{"compound": "tetragonal Ga₂RuCa", "space_group": "P4/mmm, No. 123", "method": "SOGGA11", "remark": "without LO-TO splitting", "highest-frequency Γ mode without LO–TO splitting [cm⁻¹]": 223}
{"compound": "rhombohedral VCu₃S₃Se", "space_group": "R3m, No. 160", "system": "+1.5% [112̄0] uniaxial strain, lateral dimensions fixed", "method": "WC", "calculated band gap Eg [eV]": 0.93}
{"compound": "tetragonal NiMn₃N", "space_group": "P4̄m2, No. 115", "method": "PBEsol", "near-Fermi-level density of states (DOS, window half-width ≈ 0.4 eV) [states/eV per atom]": 0.941, "Voigt–Reuss–Hill shear modulus [GPa]": 97.28, "Hill-averaged Young's modulus [GPa]": 245.2, "second-order elastic constant C11 [GPa]": 371.3, "second-order elastic constant C12 [GPa]": 53.93, "second-order elastic constant C13 [GPa]": 85.56}
{"compound": "ScInS2", "space_group": "P63/mmc", "system": "-4.5% biaxial strain in the (0001) plane, other dimensions held", "method": "r2SCAN+rVV10", "E(ε) − E(0) [meV atom⁻¹]": 40.65, "mean in-plane stress σ∥ (positive = tensile) [GPa]": -6.939}
{"compound": "Nb3W2Mo", "space_group": "P2/m", "system": "+1.5% uniaxial strain along [001]", "method": "r2SCAN", "largest W–ligand distance in the first coordination shell [Å]": 3.299, "mean transverse strain ε_trans [%]": -0.529}
{"compound": "zinc-blende CdSe", "space_group": "F4̄3m, No. 216", "method": "r2SCAN", "volume per atom [Å³/atom]": 28.9, "measured": "CdSe (P63mc): volume 28.05 Å³/atom (diffraction)"}
{"compound": "trigonal Zn₅CdS₃Se₃", "space_group": "P3m1, No. 156", "method": "r2SCAN", "min. optical phonon freq. at Γ (imag. as negative) [cm⁻¹]": 31.55, "mean κ_lat (T = 300 K) [W/mK]": 9.756, "phonon thermal conductivity perpendicular to the c-axis at 300 K [W/mK]": 11.17, "lattice thermal conductivity (κxx + κyy + κzz)/3 at 300 K with one isotope per element [W/mK]": 10.15}
{"compound": "SnPb5Te6", "space_group": "P-31m", "method": "PBEsol", "bulk modulus B0 [GPa]": 43}
{"compound": "cubic Cu₂O", "space_group": "Pn3̄m, No. 224", "method": "HSE06", "calculated band gap Eg [eV]": 2.07, "measured": "band gap 2.1 eV (cuprite)"}
{"compound": "monoclinic HgAu₂GeS₂Se₂", "space_group": "C2, No. 5", "method": "PET-OMat-S+D3(BJ) (machine-learned potential)", "Voigt–Reuss–Hill shear modulus [GPa]": 9.43, "Hill-averaged Young's modulus [GPa]": 24.82, "Poisson's ratio νH in the Hill approximation": 0.317, "vL (polycrystal) [km/s]": 2.135, "transverse sound velocity vt of the polycrystalline aggregate [km/s]": 1.106, "ΘD (elastic) [K]": 127.9}
{"compound": "cubic AgPd₄Y", "space_group": "F4̄3m, No. 216", "method": "HISS", "remark": "without LO-TO splitting", "highest-frequency Γ mode without LO–TO splitting [cm⁻¹]": 295}
{"compound": "CsB2NbO6", "space_group": "R-3m", "method": "r2SCAN", "remark": "doubtful", "effective mass of electrons [m_0]": 1.15}
{"compound": "monoclinic Li₂MgSiSSe₃", "space_group": "Cm, No. 8", "method": "PBEsol", "min. optical phonon freq. at Γ (imag. as negative) [cm⁻¹]": 72.38, "one-third of the trace of the high-frequency dielectric tensor": 4.928, "mean long-wavelength refractive index": 2.220}
{"compound": "tetragonal Sc₂SiO₅", "space_group": "I4₁/amd, No. 141", "method": "mBJ", "hole effective mass mh* harmonically averaged over directions [m_0]": 2.063}
{"compound": "orthorhombic Al₂Ti", "space_group": "Cmcm, No. 63", "method": "LAK", "calculated band gap Eg [eV]": 0.00}
{"compound": "orthorhombic AgPtMo₂", "space_group": "Pmm2, No. 25", "method": "HSE06", "near-Fermi-level density of states (DOS, window half-width ≈ 0.2 eV) [states/eV per atom]": 0.443, "Fermi velocity averaged over the Fermi surface [10⁵ m/s]": 4.774}